DFT results

Q: What does PET-MAD-S 1.6 (machine-learned potential) give for monoclinic YGaN2 (space group P2/m, #10) (remark: without LO-TO splitting)?
A: The highest zone-center phonon frequency is 728 cm-1.

Task: estimate the LDA result for tetragonal Sc3Co2Ga (space group P4/mmm, #123) (-2.4% uniaxial deformation along [001]).
Answer: density of states within about 0.2 eV of the Fermi level 0.622 states/eV per atom, spin polarisation near the Fermi level 8.87 % and largest spin moment on one atom 0.362 μB

Q: What does rSCAN give for NbRu4Zn2Ge (space group P4/mmm)?
A: The volume is 14.0 Å³/atom.

Q: What does PBEsol give for tetragonal ordered RuRh2In2.5Ga0.5 (space group I4mm, #107) (+3% uniaxial deformation along [110])?
A: The theoretical band gap is 0.00 eV.

Q: What does BEEF-vdW give for trigonal ordered VI0.25Br1.75 (space group P3m1, #156) (remark: not the ground state)?
A: The formation energy is -1.02 eV/atom.

Q: What does r²SCAN-L give for monoclinic GePbSi2C3Sn (space group Cm, #8)?
A: The density of states within about 0.2 eV of the Fermi level is 0.071 states/eV per atom.

Task: estimate the HSE06 result for Ga5Al3N7P (space group P3m1).
Answer: theoretical band gap 0.00 eV

Task: estimate the LDA result for CGeSi4 (space group P3m1).
Answer: density of states within about 0.2 eV of the Fermi level 0.137 states/eV per atom

Task: estimate the evGW@r²SCAN result for monoclinic SrCa2PbSe4 (space group P2/m, #10).
Answer: theoretical band gap 3.48 eV

Q: What does PBEsol give for tetragonal Li6S2Se (space group I4/mmm, #139) (+1.5% (001) biaxial strain, out-of-plane dimension fixed)?
A: The theoretical band gap is 3.02 eV.

Task: estimate the PBEsol result for Na2InYIBr5 (space group P1) (on the lattice of Na2InSbIBr5).
Answer: static dielectric constant 10.0

Task: estimate the r2SCAN result for HgAlAsSe (space group R3m).
Answer: mean electron effective mass 0.07 m_e

Task: estimate the vdW-DF3-opt2 result for monoclinic PtAlF6 (space group C2/m, #12).
Answer: volume 12.4 Å³/atom

Experimentally, unstrained WIr (Pmma) has a volume of 14.78 Å³/atom (diffraction).
Task: estimate the HSE06 result for B19 WIr (space group Pmma) (-2.25% biaxial strain in the (010) plane).
Answer: volume 14.3 Å³/atom

Task: estimate the PBEsol result for monoclinic Y3LuGa3B (space group Cm, #8).
Answer: transverse speed of sound in a polycrystal 2.743 km/s and elastic Debye temperature 328.5 K

Q: What does PBEsol give for BaTiF6 (space group Cmme)?
A: The volume is 13.7 Å³/atom.